| Formula | Symmetry | Case | Method | Remark | Calculated band gap Eg [eV] | observed |
|---|---|---|---|---|---|---|
| monoclinic Y2Sc2AlN5 (100) | C2/m, no. 12 | 14.1-Å-thick slab | HISS | - | 0.42 | - |
| monoclinic ZrTa5Ru6 (001) | P2/m, no. 10 | 6.8-Å-thick slab | HISS | - | 0.00 | - |
| tetragonal Zn2SnGeAs4 | I-4, no. 82 | - | HSE06 hybrid DFT | - | 0.89 | - |
| orthorhombic Ba2SrAu3In9 | Fmm2, no. 42 | - | HSE06 hybrid DFT | - | 0.00 | - |
| monoclinic Sb2TeSeBr2 | Pm, no. 6 | - | r2SCAN meta-GGA | - | 1.04 | - |
| tetragonal Fe3Co2Ni (110) | P4mm, no. 99 | 5.2-Å-thick slab | HISS | - | 0.00 | - |
| Sn4As3S | Cmmm | - | HSE06 hybrid DFT | - | 0.00 | - |
| monoclinic In5As2Sb3 (010) | Cm, no. 8 | 4.5-Å-thick slab | DFT-LDA | - | 1.18 | bulk InAs0.4Sb0.6 (alloy, F-43m): optical gap = 0.1 eV (298 K, approximate composition of gap minimum; may be raised by Moss-Burstein shift, optical absorption) |
| rhombohedral Ga2Al2BAs5 (11-20) | R3m, no. 160 | 5.8-Å-thick slab | DFT (PBEsol) | - | 0.00 | - |
| orthorhombic FeCu2Al4 | Fmmm, no. 69 | - | r2SCAN meta-GGA | - | 0.00 | - |
| monoclinic SrAgCrTe3 (001) | P2_1/m, no. 11 | 9.4-Å-thick slab | HSEsol | - | 0.00 | - |
| orthorhombic Zn2SSe | Pmn2_1, no. 31 | - | HSEsol | - | 2.65 | - |
| Ru4RhNi | P3m1 | (11-20) surface, 4.0 Å film | DFT (PBEsol) | - | 0.00 | - |
| hexagonal BeHfSi (11-20) | P6_3/mmc, no. 194 | 5.5-Å-thick slab | DFT (PBEsol) | - | 0.00 | - |
| orthorhombic KLiO (110) | Cmce, no. 64 | 12.8-Å-thick slab | HSE06 hybrid DFT | - | 2.57 | - |
| trigonal HfNb2C3 (10-10) | P-3m1, no. 164 | 5.5-Å-thick slab | HSE06 hybrid DFT | - | 0.00 | - |
| triclinic Ti2Mo2C3 | P-1, no. 2 | - | HSE06 hybrid DFT | - | 0.00 | - |
| SrPdAs | P63/mmc | (11-20) surface, 4.2 Å film | HISS | doubtful | 0.22 | - |
| monoclinic Ba4GeBr4 (110) | C2/m, no. 12 | 13.5-Å-thick slab | r2SCAN meta-GGA | - | 0.89 | - |
| tetragonal Zr8Cu | I4/mmm, no. 139 | - | vdW-DF3-opt1 | - | 0.00 | - |
| K3InBr4 | I4/mmm | (100) surface, 13.1 Å film | HSE06 hybrid DFT | - | 3.62 | - |
| Pt3Cu4 | R3m | (11-20) surface, 6.7 Å film | r²SCAN+D3(BJ) | - | 0.00 | - |
| orthorhombic Ca2CuO3 | Immm, no. 71 | - | SOGGA | - | 0.00 | band gap = 1.7 eV (electron spectroscopy) |
| rhombohedral SrCaNF (11-20) | R3m, no. 160 | 9.0-Å-thick slab | sX-LDA | - | 0.95 | - |
| Na2MgSnSe4 | I-4 | - | HISS | - | 3.06 | - |
| tetragonal Rb2ZrCl6 | I4/m, no. 87 | - | DFT (PBEsol) | - | 3.56 | - |
| tetragonal CaSc2Pd2 (100) | P4/mbm, no. 127 | 11.7-Å-thick slab | HSE06 hybrid DFT | - | 0.00 | - |
| RhNi3 | Pmmn | - | HSE06 hybrid DFT | - | 0.00 | - |
| Y3PdIn2Al3 | P-62m | (10-10) surface, 12.3 Å film | r2SCAN meta-GGA | - | 0.00 | - |
| monoclinic TaSnSSe3 | Pm, no. 6 | ultrathin sheet, 1 ML | optPBE-vdW | - | 0.00 | - |
| orthorhombic Sc5Si2Te2 (110) | Cmce, no. 64 | 12.9-Å-thick slab | HSE12 | - | 0.00 | - |
| HfSnSe2Te2 | C2/m | (100) surface, 12.5 Å film | TM | - | 0.00 | - |